Simulation summary

PET-MAD-S 1.6 (machine-learned potential) run on Ge2Sn [P3m1], -2.25% biaxial strain in the (0001) plane finished: volume per atom = 26.2 Å³/atom
PET-MAD-S 1.6 (machine-learned potential) run on HgZnSe2 [R-3m] finished: volume per atom = 21.2 Å³/atom
WC run on anatase (titanium dioxide) finished: volume per atom = 11.3 Å³/atom [measured: volume 11.36 Å³/atom (diffraction)]
r2SCAN run on monoclinic zinc pyroarsenate (Zn2As2O7) [C2/m], +2% strain applied along the [010] axis finished: volume per atom = 12.0 Å³/atom [measured: unstrained Zn2As2O7 (C2/c): volume 12.13 Å³/atom (240 K, diffraction)]
PET-OMAD-S (machine-learned potential) run on rhombohedral copper indium oxide (CuInO2) [R3m] finished: volume per atom = 13.5 Å³/atom [measured: CuInO2 (R-3m): volume 13.60 Å³/atom (diffraction)]
PET-OMAD-S+D3(BJ) (machine-learned potential) run on Ga5P3As2 [I-4m2] finished: volume per atom = 20.5 Å³/atom
PBE+D3(BJ) run on rock salt cadmium oxide finished: volume per atom = 13.3 Å³/atom [measured: volume 12.94 Å³/atom (diffraction)]
PET-OMAD-S (machine-learned potential) run on orthorhombic GeSi9W5 [Imm2], -1.2% strain applied along the [010] axis finished: volume per atom = 13.4 Å³/atom
MACE-MPA-0 (machine-learned potential) run on monoclinic Ge6PbSn [Pm] finished: volume per atom = 26.9 Å³/atom
MACE-MPA-0 (machine-learned potential) run on orthorhombic CrLi4MoO8 [Amm2], -2.4% strain applied along the [010] axis finished: volume per atom = 11.7 Å³/atom
PET-MAD-S 1.6 (machine-learned potential) run on monoclinic N6NbTa5 [Cm], +2% strain applied along the [100] axis finished: volume per atom = 11.6 Å³/atom
PBE run on orthorhombic PZT 50/50 (Pb2ZrTiO6) [Amm2], -2.25% biaxial strain parallel to (001) finished: volume per atom = 14.9 Å³/atom